First-principles data

## LiYSe2 [I41/amd, #141]
HSEsol+SOC results
calculated energy gap: 2.10 eV

## InBiSe2 [R3m, #160]
DFT-r2SCAN results
V/N: 30.3 Å3/atom

## HgO (mercury oxide) [P3221, #154]
HSE06+D3(BJ) results
calculated minimum direct band gap: 2.407 eV

## Y2AgAuTe [P-6m2, #187], at 3 GPa
WC results
V/N: 24.7 Å3/atom

## RbKAgAs [P21/m, #11]
DFT-r2SCAN results
lowest Γ-point phonon frequency excluding acoustic modes (imaginary reported as negative): 56.47 cm-1
orientationally averaged electronic relative permittivity ε_r,∞: 6.042
static refractive index n(0) averaged over directions: 2.458

## Mg2Pb3S4Se [R3m, #160]
DFT (LDA) results
CBM effective mass: 0.54 m₀

## AlB2-type HfB2 [P6/mmm], +1.5% biaxial strain in the (10-10) plane
r²SCAN+D3(BJ)+SOC results
V/N: 10.0 Å3/atom
expt.: unstrained HfB2 (P6/mmm): volume = 9.90 Å³/atom (diffraction)

## Hf2CS [R3m, #160]
OFR2 results
formation energy per atom: -1.49 eV/atom

## Ti2Ge [P63/mmc, #194], on the lattice of Ti2Sn
r²SCAN+SOC results
DOS near E_F (about ±0.2 eV): 0.584 states/eV per atom
maximum local spin moment: 0.321 Bohr magnetons
max. abs. orbital moment on a single atom: 0.005 Bohr magnetons

## WHf3S8 [P-6m2]
rVV10 results
c33: 47.26 GPa
c44: 5.96 GPa
polycrystalline Poisson's ratio ν (Hill average): 0.304

## NbSi [Pm-3m, #221]
DFT-r2SCAN results
calculated energy gap: 0.00 eV

## YHfB4 [P6/mmm, #191]
DFT (LDA) results
formation energy per atom: -0.89 eV/atom

## Y2ZrScSn4 [Cm, #8]
PET-MAD-S 1.6 (machine-learned potential) results
formation energy per atom: -0.70 eV/atom

## PdIrGeSi [P4mm, #99]
DFT-HSE06 results
formation energy per atom: -0.34 eV/atom

## ScNaSe2 [R3m, #160]
DFT-HSE06 results
calculated minimum direct band gap: 2.941 eV

## Cs2TlGaSe6 [Cm]
DFT (LDA) results
formation energy per atom: -0.48 eV/atom

## Zr6CdAg [Pm-3, #200]
DFT (LDA) results
DOS near E_F (about ±0.2 eV): 1.109 states/eV per atom

## Sr2Al3 [Fdd2, #43]
DFT-PBEsol results
lowest Γ-point phonon frequency excluding acoustic modes (imaginary reported as negative): 62.89 cm-1
electron-phonon coupling constant λ: 0.654
electronic MFP λ_e (T = 300 K): 2.669 nm

## Au2CoSnS4 [I-42m, #121]
DFT (LDA) results
remark: doubtful: it includes the strain energy of another functional's geometry
formation energy per atom: -0.17 eV/atom

## HfNbN2 [Pmmn, #59]
DFT-r2SCAN results
DOS near E_F (about ±0.2 eV): 0.309 states/eV per atom

## Ag2CdTiS2Te2 [Fmm2, #42]
DFT-HSE06 results
V/N: 27.7 Å3/atom

## C2CdN2S2 [P21/c, #14]
DFT (LDA) results
remark: doubtful: it includes the strain energy of another functional's geometry
formation energy per atom: 0.13 eV/atom
expt.: C2CdN2S2 (phase not stated): formation enthalpy = 12.43 kcal/mol (298 K)

## Ni3Zn3Ga [R-3m, #166]
HISS results
V/N: 13.0 Å3/atom

## Ta2W2MoN5 [P3m1, #156], +2.4% uniaxial strain along [0001], other dimensions held
DFT-PBEsol results
average nearest-neighbor distance: 2.195 Å
shortest N–neighbor distance in the first coordination shell: 2.162 Å
maximum first-shell bond length around nitrogen: 2.252 Å